Experiment gives unstrained EuIn2As2 (hexagonal, P63/mmc) a = 4.205, c = 17.887 Å and a density of 6.438 g/cm³ (single crystal, 90 K, calculated from X-ray cell). We ran DFT (PBEsol) on EuIn2As2 (space group P63/mmc) (+1% uniaxial strain along [1-100]) and found that its unit cell dimension a is 4.239 Å, its c is 17.45 Å, its ρ is 6.540 g cm⁻³, its mean nearest-neighbour distance is 2.770 Å, its shortest As nearest-neighbour distance is 2.705 Å and its longest As–X distance (X = first-shell neighbor) is 3.036 Å. When Ba2HfPbO6 (space group P4/mmm) (+3% biaxial strain in the (001) plane) is calculated with DFT (PBE), the unit cell dimension a is 4.399 Å, the c is 8.395 Å, the ρ is 7.730 g cm⁻³, the mean nearest-neighbour distance is 2.313 Å, the shortest Ba nearest-neighbour distance is 3.028 Å and the longest Ba–X distance (X = first-shell neighbor) is 3.111 Å. We ran DFT (PBE) on TaWFe4 (space group P-3m1, trigonal) and found that its unit cell dimension a is 4.734 Å and its c is 7.807 Å. In experiments on MnNi (P4/mmm) at ambient pressure, a = 2.61, c = 3.49 Å (diffraction). When L10 MnNi (space group P4/mmm) (at 6 GPa) is calculated with DFT (PBE) (remark: doubtful: the run may have ended in a false, metastable or unconverged electronic or spin state), the unit cell dimension a is 2.505 Å, the c is 3.579 Å, the ρ is 8.405 g cm⁻³, the mean nearest-neighbour distance is 2.505 Å, the shortest Mn nearest-neighbour distance is 2.505 Å and the longest Mn–X distance (X = first-shell neighbor) is 2.518 Å.